Calculated properties

MACE-MPA-0 (machine-learned potential) predicts that Al2O3 in R3m has a mean atomic volume of 9 Å³ per atom. Experiment gives Al2O3 (R-3c) a volume of 8.49 Å³/atom (298 K, diffraction). SevenNet-l3i5+D3(BJ) (machine-learned potential) predicts that CdCN2 in R-3m (biaxially strained by +0.8% in the (11-20) plane) has a mean atomic volume of 13 Å³ per atom. As measured, unstrained CdCN2 (R-3m) has a volume of 13.10 Å³/atom (diffraction). MS2 gives MgPd2As in Fm-3m a mean atomic volume of 15 Å³ per atom. AM05 predicts that Li2CuVS3Se in Cm has a mean atomic volume of 24 Å³ per atom. r2SCAN+SOC gives Cs2RbMg3H9 in R-3m a mean atomic volume of 16 Å³ per atom. PET-OMat-S (machine-learned potential) predicts that InGaAlSb3 in P3m1 has a mean atomic volume of 32 Å³ per atom. GGA-PBEsol predicts that CsAu2PSe4 in I222 (at 1.5 GPa) has a mean atomic volume of 27 Å³ per atom. rev-vdW-DF2 predicts that wurtzite ZnTe in P63mc (biaxially strained by +1.2% in the (10-10) plane) has a mean atomic volume of 30 Å³ per atom. As measured, unstrained ZnTe (P63mc) has a volume of 27.59 Å³/atom (diffraction).